Ta3Nb2C5 in C2/m; PET-OMat-S (machine-learned potential) (remark: without LO-TO splitting); highest zone-center phonon 632 cm⁻¹
zincblende aluminum monophosphide in F$\bar{4}$3m, +1.6% biaxial strain in (111), no Poisson relaxation; WC; electron effective mass 0.33 electron masses
monoclinic Al$_{3}$SbP$_{2}$ in Cc; revTPSS (remark: doubtful); electron effective mass 0.32 electron masses
1T-hafnium(IV) sulfide in P$\bar{3}$m1, +3% (0001) biaxial strain; PBE+D3(BJ); energy relative to the unstrained cell 18.98 meV/atom; mean in-plane stress, positive in tension 4.581 GPa
monoclinic SnPb$_{3}$Se$_{2}$Te$_{2}$ in Pm; DFT (LDA) (remark: doubtful: the gap is so narrow that the bands may be crossed or inverted); theoretical band gap 0.08 eV
tetragonal Sc$_{2}$GaN$_{3}$ in I4/mmm, -3.6% [001] uniaxial strain, lateral dimensions fixed; DFT (PBEsol) (remark: without LO-TO splitting); highest zone-center phonon 733 cm⁻¹
cubic PdMn in Pm$\bar{3}$m, pressurized to 10 GPa; DFT (PBEsol) (remark: without LO-TO splitting); highest zone-center phonon 236 cm⁻¹
rhombohedral CaZrPd$_{4}$Bi$_{2}$ in R$\bar{3}$m, +1% (0001) biaxial strain; PET-MAD-S 1.6 (machine-learned potential); volume 20.8 Å³ per atom
RuRhCo2Al4 in Pmm2, +0.5% uniaxial strain along [001]; DFT (PBEsol); volume 12.3 Å³ per atom
hexagonal SiO$_{2}$ (silicon(IV) oxide) in P6$_{2}$22; DFT (LDA); volume 13.6 Å³ per atom; vs expt.: volume = 13.23 Å³/atom (diffraction)
orthorhombic PbAs$_{2}$S$_{4}$ in Pnma, pressurized to 3 GPa; DFT (PBE); volume 21.3 Å³ per atom; vs expt.: PbAs2S4 (Pnma) at ambient pressure: volume = 23.16 Å³/atom (diffraction)
CuIn2Al3O8 in Cm; DFT (PBE) (remark: doubtful); density of states within about 0.4 eV of the Fermi level 0.111 states/eV per atom; spin polarisation near the Fermi level -22.18 %